| compound | symmetry | system | expt. | theory | remark | result |
|---|---|---|---|---|---|---|
| hexagonal InGaO3 | - | biaxial ε∥ = -0.8%, (11-20) plane | unstrained InGaO3 (β-Ga2O3 type, C2/m): band gap 3.3 eV (approximate) | CAM-B3LYP | - | calculated electronic band gap 6.4 eV |
| Y4ZrAl5 | P4/mmm | - | - | DFT-r2SCAN | - | average DOS within approximately ±0.2 eV of the Fermi level 0.534 states/eV per atom |
| TiNiCoAl | F-43m, cubic | under 8 GPa | - | DFT-PBEsol | - | cell volume per atom 12 Å3/atom |
| ordered Sr2Si0.5Ge0.5O4 | F222, orthorhombic | - | - | DFT-HSE06 | - | Voigt–Reuss–Hill shear modulus 33.43 GPa; Young's modulus E in the Hill approximation 88.90 GPa; maximum phonon frequency at Γ (simulation cell) 889.0 cm^-1; alloy formation enthalpy from the Fddd parent compounds Sr2GeO4 and Sr2SiO4 3.278 meV per atom; Poisson's ratio (Voigt–Reuss–Hill average) 0.330; longitudinal wave velocity of the polycrystalline aggregate 5.467 km s⁻¹ |
| cubic perovskite CsMgCl3 | Pm-3m, cubic | - | - | PBEsol+D3(BJ) | without LO-TO splitting | highest phonon wavenumber at q = 0 (without LO–TO splitting) 280 cm^-1 |
| L21 Co2FeAl | - | -3.6% axial strain in the [001] direction | CoFe0.5Al0.5 (Pm-3m): ordered moment 2.68 μB (film, 10 nm, for Fe, 300 K, XMCD sum rules) | DFT (LDA) | - | average DOS within approximately ±0.2 eV of the Fermi level 0.608 states/eV per atom; average Fermi velocity 3.188 10⁵ m/s; electron spin polarization in an energy window around EF -30.06 %; maximum local spin moment 2.526 μB; strain energy Es 8.533 meV per atom; tension-positive uniaxial stress -6.842 GPa |
| K3ClBr2 | P-3m1, trigonal | under 1.5 GPa | - | DFT-r2SCAN | - | lattice parameter a 4.486 angstrom; lattice parameter c 10.99 angstrom; crystallographic density Dx 2.710 g/cc; average distance from each atom to its closest neighbor 3.155 angstrom; shortest Cl nearest-neighbour distance 3.102 angstrom; distance from Cl to its farthest first-shell neighbor 3.102 angstrom |
| Ag3VTe4 | P-43m, cubic | - | - | DFT-r2SCAN | doubtful | average κL at room temperature 1.905 W/(m K); orientation-averaged phonon thermal conductivity at room temperature for isotopically pure material 1.914 W/(m K) |
| Rh2CoSb | I4/mmm, tetragonal | - | - | SevenNet-l3i5 (machine-learned potential) | - | cell volume per atom 15 Å3/atom |
| Sr3OS2 | P-3m1, trigonal | - | - | DFT-PBEsol | - | harmonic mean of the directional hole effective masses 0.566 m₀; Voigt–Reuss–Hill shear modulus 34.63 GPa; Young's modulus E in the Hill approximation 87.42 GPa; stiffness matrix element C11 97.91 GPa; stiffness matrix element C12 44.97 GPa |
| CsGaPH | P3m1, trigonal | - | - | DFT (LDA) | - | cell volume per atom 22 Å3/atom |
| In2BiSbS6 | Pmn21, orthorhombic | biaxial ε∥ = -0.75%, (100) plane | - | RS-DDH | - | calculated electronic band gap 2.3 eV |
| C54 TiSi2 | - | +1.2% axial strain in the [001] direction | unstrained TiSi2 (Fddd): volume 14.14 Å³/atom (diffraction) | DFT-r2SCAN | - | cell volume per atom 14 Å3/atom |
| Zn2Ge2P3As | C2 | - | - | DFT-PBEsol | - | harmonic mean of the directional hole effective masses 0.171 m₀; Voigt–Reuss–Hill shear modulus 48.27 GPa; Young's modulus E in the Hill approximation 120.4 GPa; Poisson's ratio (Voigt–Reuss–Hill average) 0.247; longitudinal wave velocity of the polycrystalline aggregate 5.629 km s⁻¹ |
| AsSeCl | P3m1, trigonal | biaxial ε∥ = -1.5%, (0001) plane | - | HSE06+D3 | - | calculated direct band gap 1.974 eV; strain energy Es 3.816 meV per atom; mean in-plane stress σ∥ (positive = tensile) -1.701 GPa |
| Hg3Zn3Se4Te2 | Cm, monoclinic | under 1.5 GPa | - | DFT-PBEsol | - | frequency of the lowest Γ-point optical mode (negative values denote imaginary frequencies) 16.20 cm^-1 |
| Mg2TiO4 | C2/m | - | - | DFT-r2SCAN | - | calculated electronic band gap 3.1 eV |
| ErFe2Si2 | I4/mmm, tetragonal | biaxial ε∥ = +1%, (001) plane | - | PBEsol+DMFT | - | maximum PM-phase persistent d-shell moment 0.355 μB; max. instantaneous d moment 1.708 μB; quasiparticle mass enhancement 1.416 |
| AuAlS2 | R-3m, rhombohedral | - | - | PBEsol on HSE06 bands + SOC | - | electron mobility averaged over all directions at room temperature 486.6 cm²/(V s); μe,ab (300 K) 512.6 cm²/(V s); 300 K electron mobility along the crystallographic c-axis 434.6 cm²/(V s); one-third of the trace of the hole mobility tensor at room temperature 48.68 cm²/(V s); μh,ab (300 K) 47.22 cm²/(V s); 300 K hole mobility along the crystallographic c axis 51.59 cm²/(V s) |
| Zr2VN3 | Immm | - | - | AM05 | - | magnetic moment per atom 0.2 μ_B/atom |
| Zn4SSeTe2 | I-42m | - | - | PET-MAD-S 1.6 (machine-learned potential) | - | Voigt–Reuss–Hill shear modulus 27.18 GPa; Young's modulus E in the Hill approximation 70.02 GPa; stiffness matrix element C11 78.53 GPa; stiffness matrix element C12 43.27 GPa; stiffness matrix element C13 43.60 GPa; stiffness matrix element C33 77.85 GPa |
| Sc4As3Se | Cmmm | - | - | DFT-r2SCAN | - | E_form -1.7 eV/atom |
| ScIr3C | Pm-3m, cubic | - | - | DFT-r2SCAN | - | cell volume per atom 14 Å3/atom |
| GeC | P42/mnm, tetragonal | - | - | r²SCAN+SOC | - | calculated direct band gap 2.623 eV |
| Hg4Zn2S3Se3 | P3m1 | - | - | Stillinger-Weber (force field) | - | cell volume per atom 25 Å3/atom |
| BeCd2S2Se | Imm2, orthorhombic | - | - | DFT-r2SCAN | - | me* 0.19 m₀ |
| CaAg2SiS4 | I222, orthorhombic | - | - | DFT-r2SCAN | - | E_form -1.0 eV/atom |
| InGaBP3 | P63mc, hexagonal | biaxial ε∥ = -3%, (0001) plane | - | DFT-HSE06 | - | calculated electronic band gap 0.5 eV |
| VPd2Cu | I4/mmm | - | - | DFT-PBEsol | - | E_form -0.2 eV/atom |
| VC | Cmcm, orthorhombic | - | - | PBEsol+DMFT | - | maximum PM-phase persistent d-shell moment 0.078 μB; max. instantaneous d moment 1.748 μB; quasiparticle mass enhancement 1.169 |
| CaZn2PBr3 | Pm, monoclinic | - | - | DFT-r2SCAN | without LO-TO splitting | highest phonon wavenumber at q = 0 (without LO–TO splitting) 376 cm^-1 |
| Zr3CoAu5Al3 | Imm2, orthorhombic | - | - | DFT-r2SCAN | - | E_form -0.6 eV/atom |